Simulation summary

In the lab, TaAgS3 (Cmcm) shows a = 3.376, b = 14.061, c = 7.749 Å (diffraction, on the paper's own axes).
Task: estimate the DFT (PBE) result for TaAgS₃ (Cmcm, #63).
Answer: lattice constant a 3.393 Å, lattice constant b 14.31 Å and lattice constant c 7.778 Å

Q: What does DFT (PBE) give for InGaPAs (I212121)?
A: The lattice constant a is 5.832 Å, the lattice constant b is 5.836 Å and the lattice constant c is 11.75 Å.

Measurements on InSe (R3m) find a = 4.002, c = 24.961 Å (gamma polytype, rhombohedral, X-ray diffraction).
Q: What does PBE+D3(BJ) give for 3R-InSe?
A: The lattice constant a is 4.021 Å and the lattice constant c is 24.96 Å.

Q: What does DFT (PBE) give for O substituting for N (next to 6 Ti) in Ti3MoAl2N2 (P3m1) (1 in 8)?
A: The lattice constant a is 2.994 Å, the lattice constant c is 13.59 Å, the mean distance from the doped site to its 6 nearest neighbours is 2.122 Å and the change in volume per atom is -0.135 %.

Experimentally, Zn2CaSb2 (P-3m1) has a = 4.441, c = 7.464 Å (diffraction).
Q: What does DFT (PBE) give for Zn₂CaSb₂ (P3̄m1, #164)?
A: The lattice constant a is 4.495 Å, the lattice constant c is 7.477 Å, the density is 5.260 g/cm³, the mean distance to the nearest neighbour is 2.822 Å and the shortest distance between two atoms is 2.720 Å.

Task: estimate the DFT (PBEsol) result for V substituting for Sn in SnGeO4 (P-421m) (12.5% V).
Answer: lattice constant a 4.578 Å, lattice constant c 6.085 Å, mean distance from the doped site to its 6 nearest neighbours 1.944 Å and change in volume per atom -1.223 %

Task: estimate the PBE+D3(BJ) result for substitutional phosphorus on the sulfur site (P_{S}) (site 3 of 3) in SnTiS₃Te (P3m1, #156) (-0.5% biaxial strain in the (0001) plane (indexed on the ordered cell), 16.7% P doping).
Answer: lattice constant a 3.588 Å, lattice constant c 11.95 Å, mean distance from the doped site to its 3 nearest neighbours 2.653 Å and change in volume per atom -0.134 %

Q: What does DFT (PBE) give for Al₄Cu₂NiRu (Cmmm, #65)?
A: The lattice constant a is 5.865 Å, the lattice constant b is 8.459 Å, the lattice constant c is 4.210 Å, the density is 6.278 g/cm³, the mean distance to the nearest neighbour is 2.550 Å and the mean distance from Ru to its 14 nearest neighbours is 2.734 Å.

Task: estimate the DFT (PBEsol) result for cubic perovskite SnPbO₃.
Answer: lattice constant a 4.066 Å

Q: What does DFT (PBEsol) give for Al₆Ga (C2/m, #12)?
A: The lattice constant a is 9.439 Å, the lattice constant b is 2.859 Å, the lattice constant c is 8.559 Å, the density is 3.345 g/cm³, the mean distance to the nearest neighbour is 2.837 Å and the β of the conventional cell is 95.49 °.

Q: What does DFT (PBEsol) give for Al₃GaAs₄ (P1, #1)?
A: The lattice constant a is 4.014 Å, the lattice constant b is 6.952 Å and the lattice constant c is 6.953 Å.

When BN (P63mc) is measured, a = 2.55 Å (wurtzite, 300 K) and the density is 3.49 g/cm³ (w-BN, wurtzite-like).
Q: What does DFT (PBEsol) give for w-BN (P63mc)?
A: The lattice constant a is 2.542 Å, the lattice constant c is 4.205 Å, the density is 3.503 g/cm³, the mean distance to the nearest neighbour is 1.560 Å and the mean distance from B to its 4 nearest neighbours is 1.563 Å.

Q: What does DFT (PBE) give for SiGe (Imm2, #44) (-1% biaxial strain in the (001) plane ({10-10} of the parent hexagonal lattice))?
A: The lattice constant a is 3.913 Å, the lattice constant b is 12.92 Å and the lattice constant c is 6.880 Å.

Q: What does DFT (PBEsol) give for substitutional nitrogen on the oxygen site (N_{O}) (site 3 of 5) in Zn₇MgO₈ (Amm2, #38) (4.17% N doping)?
A: The lattice constant a is 3.220 Å, the lattice constant b is 12.87 Å, the lattice constant c is 9.103 Å, the mean distance from the doped site to its 4 nearest neighbours is 1.947 Å and the change in volume per atom is 0.060 %.

Task: estimate the r2SCAN meta-GGA result for substitutional germanium on the silicon site (Ge_{Si}) in Pd₂CaSi₂ (I4/mmm, #139) (1 of 10 replaced).
Answer: lattice constant a 4.205 Å, lattice constant c 9.916 Å, mean distance from the doped site to its 5 nearest neighbours 2.517 Å and change in volume per atom 0.771 %

Task: estimate the DFT (PBEsol) result for Cd substituting for Zn (next to 3 Se and 1 Te) in Zn2SeTe (P3m1) (1 in 18).
Answer: lattice constant a 4.154 Å, lattice constant c 6.817 Å, mean distance from the doped site to its 4 nearest neighbours 2.687 Å and change in volume per atom 1.264 %